| Crystal | Case | lab value | Theory | Remark | Highest-frequency Γ mode without LO–TO splitting [cm⁻¹] |
|---|---|---|---|---|---|
| zinc-blende mercury selenide | under biaxial strain of +2% in the (110) plane | unstrained HgSe (F-43m): highest zone-centre phonon 132 cm⁻¹ (far-infrared reflectivity) | r2SCAN | without LO-TO splitting | 112 |